Computed values

- MgS (space group P6<sub>3</sub>mc): HSE06@PBE calculated smallest valence-to-conduction band gap at the same k-point 4.642 eV
- ordered AlTe<sub>0.25</sub>Se<sub>0.375</sub>S<sub>0.375</sub> (space group P3m1): revPBE+D3(BJ) calculated smallest valence-to-conduction band gap at the same k-point 1.349 eV
- wurtzite CdS (space group P6<sub>3</sub>mc), under biaxial strain of +1.6% in the (0001) plane, other dimensions fixed: PBE calculated smallest valence-to-conduction band gap at the same k-point 1.039 eV [experiment: unstrained CdS (P63mc): band gap 2.42 eV]
- CuInGeSe4 (space group I-4), +2% biaxial strain in the (001) plane: GLLB-SC calculated smallest valence-to-conduction band gap at the same k-point 1.804 eV
- orthorhombic-I HfO<sub>2</sub>, under biaxial strain of +1.6% in the (001) plane: PBEsol calculated smallest valence-to-conduction band gap at the same k-point 3.911 eV [experiment: unstrained HfO2 (phase not stated): smallest direct gap 5.9 eV]
- γ-GaSe (space group R3m), +1.5% biaxial strain in the (0001) plane: HSE06@PBE (remark: doubtful: the step to a band edge, which was taken from another method's bands, may not hold here) calculated smallest valence-to-conduction band gap at the same k-point 0.919 eV [experiment: unstrained GaSe (R3m): band gap 2.1 eV (Photoluminescence)]
- GaS, freestanding sheet, uniaxially strained in-plane by +1.5%, normal to a shortest lattice vector: PBE+D4 calculated smallest valence-to-conduction band gap at the same k-point 2.598 eV
- SSe<sub>5</sub>Sn<sub>3</sub> (space group P3m1): HSE06 calculated smallest valence-to-conduction band gap at the same k-point 1.476 eV [experiment: SSe5Sn3 (alloy, P-3m1): optical gap 1.41 eV (300 K, piezoreflectance)]
- chalcopyrite As<sub>2</sub>CdGe: HSE06 calculated smallest valence-to-conduction band gap at the same k-point 0.257 eV [experiment: band gap 0.54 eV (chalcopyrite)]
- ordered In<sub>0.5</sub>Ga<sub>0.5</sub>P<sub>0.75</sub>As<sub>0.25</sub> (space group R3m), under biaxial strain of +3% in the (0001) plane: GW (G0W0@PBE) calculated smallest valence-to-conduction band gap at the same k-point 0.600 eV
- GeO<sub>6</sub>Si<sub>2</sub> (space group C2), -1.6% [001] uniaxial strain: HSE06@PBE calculated smallest valence-to-conduction band gap at the same k-point 6.699 eV
- In4SeS3 (space group Pm), +1.2% shear strain between [001] and [010]: WC calculated smallest valence-to-conduction band gap at the same k-point 1.333 eV